DFT results

| compound | space group | system | method | result | lab value |
|---|---|---|---|---|---|
| Ga4AsPSb2 | R-3m | 2 + 2 superlattice | MACE-MPA-0 (machine-learned potential) | elastic constant C44 37.07 GPa; Hill-averaged Poisson ratio 0.302; longitudinal sound speed in the polycrystalline material 3.722 km s⁻¹; v_t (polycrystal) 1.981 km s⁻¹; Debye characteristic temperature from elastic data 239.4 K | - |
| MgGa2Se4 | P-42m | - | PET-OMAD-S (machine-learned potential) | elastic constant C44 22.39 GPa; Γ-point frequency of the computational cell's topmost phonon branch 297.3 cm⁻¹; Hill-averaged Poisson ratio 0.288; longitudinal sound speed in the polycrystalline material 3.793 km s⁻¹; v_t (polycrystal) 2.071 km s⁻¹; Debye characteristic temperature from elastic data 235.8 K | - |
| CrRu2Ga2 | I4/mmm | - | MACE-MPA-0 (machine-learned potential) | elastic constant C44 103.0 GPa; Γ-point frequency of the computational cell's topmost phonon branch 237.7 cm⁻¹; Hill-averaged Poisson ratio 0.310; longitudinal sound speed in the polycrystalline material 5.580 km s⁻¹; v_t (polycrystal) 2.927 km s⁻¹; Debye characteristic temperature from elastic data 405.6 K | - |
| 2H-silicon carbide | P63mc, no. 186 | - | PBEsol+D3(BJ) | elastic constant C44 149.9 GPa; Hill-averaged Poisson ratio 0.176; Vickers hardness (empirical model) 27.97 GPa; longitudinal sound speed in the polycrystalline material 12.09 km s⁻¹; v_t (polycrystal) 7.577 km s⁻¹; Debye characteristic temperature from elastic data 1141 K | SiC (3C, F-43m): Debye temperature 1200 K; SiC (hexagonal, P63mc): Vickers hardness 2500 kgf/mm², or 24.52 GPa (load 50-1000 g); SiC (phase not stated): Poisson's ratio 0.17 (ceramic grade SiC-1), longitudinal speed of sound 11.99 km/s (ceramic, armour-grade tile, density 3.152 g/cm3, ultrasonic), transverse speed of sound 7.43 km/s (ultrasonic) |
| bismuth trioxide (Bi2O3) | P-3m1, no. 164 | - | HSE06 | elastic constant C44 41.61 GPa; Hill-averaged Poisson ratio 0.400; longitudinal sound speed in the polycrystalline material 4.067 km s⁻¹; v_t (polycrystal) 1.660 km s⁻¹; Debye characteristic temperature from elastic data 225.8 K | Bi2O3 (α, P21/c): Debye temperature 316 K |
| RhAuIn4 | P4/mmm, no. 123 | - | PET-MAD-S 1.6 (machine-learned potential) | elastic constant C44 19.89 GPa; Hill-averaged Poisson ratio 0.390; longitudinal sound speed in the polycrystalline material 3.349 km s⁻¹; v_t (polycrystal) 1.423 km s⁻¹; Debye characteristic temperature from elastic data 170.0 K | - |
| InAl2NAs2 | P3m1, no. 156 | - | PET-MAD-S 1.6 (machine-learned potential) | elastic constant C44 34.15 GPa; Hill-averaged Poisson ratio 0.282; Vickers hardness (empirical model) 6.313 GPa; longitudinal sound speed in the polycrystalline material 5.486 km s⁻¹; v_t (polycrystal) 3.023 km s⁻¹; Debye characteristic temperature from elastic data 368.8 K | - |
| wurtzite GaN | P63mc | - | HSE06 | elastic constant C44 101.0 GPa; Hill-averaged Poisson ratio 0.250; Vickers hardness (empirical model) 17.67 GPa; longitudinal sound speed in the polycrystalline material 7.582 km s⁻¹; v_t (polycrystal) 4.375 km s⁻¹; Debye characteristic temperature from elastic data 643.1 K | C44 105 GPa (298 K), Poisson's ratio 0.23 (wurtzite), microindentation hardness 10.2 GPa (wurtzite), longitudinal speed of sound 7.8 km/s (from the single-crystal elastic constants), transverse speed of sound 4.444 km/s (single crystal, average of measured single-crystal elastic constants), Debye temperature 600 K (wurtzite) |